r²SCAN predicts that the (11-20) surface of RuRhCoAl (P3m1) (6.8 Å film) has a calculated electronic band gap of 0.00 eV.
r²SCAN predicts that a neutral Y interstitial (Yᵢ) in ordered YTe₀.₅Se₀.₅ (P6₃/mmc) (relative to the pure elements, supercell of 32 atoms) has a ΔEf of 4.41 eV.
PBEsol+DMFT gives Cr substituting for Si in Cu2ZnSiSe4 (Pmn21) (1 in 4) a largest persistent d-electron local moment in the paramagnet of 2.935 μB and a largest instantaneous d-shell magnetic moment of 3.259 μB.
GGA-PBEsol predicts that a (101̄0) slab of Pb₃Sn₃S₂Se₄ (P3̄m1) (d_slab = 10.9 Å) has an IP of 4.61 eV.
GFN1-xTB (tight binding) gives CaPb4TeSe4 (I4/m) an average volume per atom of 25.9 Å³ per atom.
r²SCAN gives Fe5Ni7 (Cmmm) an average DOS within approximately ±0.4 eV of the Fermi level of 0.825 states/eV per atom, a spin polarisation near the Fermi level of -65.28 % and a maximum spin magnetic moment on a single atom of 3.054 μB.
sX-LDA predicts that the (001) surface of MgCuP (P4/nmm) (18.3 Å film) has an IP of 3.52 eV.
r2SCAN-L predicts that neutral O at an interstitial site (Oᵢ) in Ti₁₀Si₇ (titanium silicide) (P3̄1m) (supercell of 34 atoms) has an average DOS within approximately ±0.4 eV of the Fermi level of 0.624 states/eV per atom.
GGA-PBEsol gives ordered Zr₀.₇₅Ti₀.₂₅Pd₃ (P3̄m1) an average DOS within approximately ±0.4 eV of the Fermi level of 0.269 states/eV per atom, a GH of 92.67 GPa, a Young's modulus (Voigt–Reuss–Hill average) of 240.6 GPa, a maximum phonon frequency at Γ (simulation cell) of 225.7 cm-1, a ΔE_mix vs. P63/mmc TiPd₃ and P63/mmc ZrPd₃ of 6.385 meV atom⁻¹ and a Poisson's ratio (Voigt–Reuss–Hill average) of 0.298.
r²SCAN predicts that a (110) slab of IrPtSi (iridium platinum silicide) (F4̄3m) (d_slab = 11.9 Å) has an average DOS within approximately ±0.2 eV of the Fermi level of 0.394 states/eV per atom.
EAM (force field) gives the Fe-Ni compound FeNi₅ (P4/mmm) an average volume per atom of 10.7 Å³ per atom.
HSE predicts that the Ca-Ag-Ga compound CaAg₂Ga₂ (P4/nmm) has an average DOS within approximately ±0.4 eV of the Fermi level of 0.369 states/eV per atom.
BEEF-vdW predicts that the neutral In vacancy (VIn) (next to 1 As and 3 P) in ordered InP₀.₇₅As₀.₂₅ (Pmm2) (relative to the pure elements, supercell of 32 atoms) (remark: doubtful: it includes the strain energy of another functional's geometry) has a ΔEf of 3.66 eV.
GGA-PBEsol predicts that ordered In₀.₅Al₀.₅Se (Pmn2₁) has a bulk modulus of 33 GPa.
BLYP gives the Ta-Pt-Ni compound TaPt₂Ni (Pmmn) an average DOS within approximately ±0.2 eV of the Fermi level of 0.498 states/eV per atom.
r²SCAN predicts that Sc on the Hf site (ScHf) in ordered Hf₀.₅Ti₀.₅As₀.₅P₀.₅ (P6̄m2) (sublattice concentration 1/8) has an average DOS within approximately ±0.4 eV of the Fermi level of 0.361 states/eV per atom.
Experiment gives Li2IrO3 (C2/m) a bulk modulus of 106 GPa (single crystal, synchrotron single-crystal XRD to 3.8 GPa). GGA-PBEsol predicts that honeycomb lithium iridate has a bulk modulus of 128 GPa.
GGA-PBEsol gives Mo₃Ge₂Si₄ (I4/mmm) an average DOS within approximately ±0.2 eV of the Fermi level of 0.118 states/eV per atom.
HSE predicts that a (100) slab of Hf-Rh-Ni-Zn compound HfRhNiZn (I4̄m2) (d_slab = 10.1 Å) has a calculated electronic band gap of 0.00 eV.
GGA-PBEsol predicts that the neutral N vacancy (VN) in ordered Hf₀.₅Ti₀.₅N (I4₁/amd) (supercell of 32 atoms) has an average DOS within approximately ±0.4 eV of the Fermi level of 0.396 states/eV per atom.
HSE gives the (10-10) surface of MoBiF6 (R-3) (4.9 Å film) a magnetization M of 0.38 μ_B/atom.
GGA-PBEsol predicts that a (101)-oriented slab of Fe₂Co₄CGe₂ (film thickness ~12 Å, {111}-oriented with respect to the parent cubic axes) (remark: doubtful) has a magnetization M of 0.23 μ_B/atom.
HSE gives a (0001) slab of Ta-Nb-Co compound Ta₂NbCo₉ (R3̄m) (d_slab = 12.3 Å) an average DOS within approximately ±0.2 eV of the Fermi level of 0.288 states/eV per atom, a spin polarisation near the Fermi level of 0.64 % and a maximum spin magnetic moment on a single atom of 1.761 μB.
r²SCAN gives a (010) slab of Pd₃AgTe (palladium silver telluride) (P2₁/m) (d_slab = 4.7 Å) a surface energy per unit area of 0.81 J/m².